ZrTaC2 [Imma]
functional: DFT (PBEsol)
volume: 11.7 Å³/atom

α-NiS, under uniaxial strain of +0.75% in the [1-100] direction
functional: DFT-LDA
volume: 12.5 Å³/atom
measured: unstrained NiS (P63/mmc): volume = 13.71 Å³/atom (300 K, diffraction)

WSnSe4 [P-6m2], lattice fixed to that of WSnS4
functional: rev-vdW-DF2
DOS near EF (about ±0.2 eV): 0.387 states/eV per atom

AlGaO3 [R3c], -1% equibiaxial strain in (11-20)
functional: DFT (PBEsol)
calculated bandgap: 3.97 eV
measured: AlGaO3 (alloy, R-3c): band gap = 6.45 eV (film, XPS energy-loss onset)

Ag2Ni3SbO8 [R-3m], 12 GPa
functional: TPSS
DOS near EF (about ±0.4 eV): 0.352 states/eV per atom
spin polarization near EF: 90.86 %
maximum atom-resolved spin moment: 0.847 μB

AgLi5AlSn [R3m], -2.4% uniaxial strain along [0001]
functional: DFT (PBEsol)
avg. transverse strain εT: 0.243 %

YLaAl2O6 [P-3m1]
functional: SevenNet-0+D3(BJ) (machine-learned potential)
volume: 12.7 Å³/atom

B20 NiSi [P213]
functional: DFT (PBE)
lattice parameter along the a axis: 4.519 angstrom
mass density: 6.245 g/cm3
average distance from each atom to its closest neighbor: 2.366 angstrom
measured: NiSi (Pnma): density = 5.92 g/cm³

Ga3AsSb2 [I-4m2]
functional: DFT (PBE)
E_f: -0.21 eV atom⁻¹

Hf3Nb3Al2C4 [P3m1]
functional: r2SCAN meta-GGA
E_f: -0.82 eV atom⁻¹

NbReSe4 [P-6m2]
functional: PBE+D3(BJ)
E_f: -0.51 eV atom⁻¹

GaAs [P63/mmc]
functional: DFT-LDA
DOS near EF (about ±0.2 eV): 0.459 states/eV per atom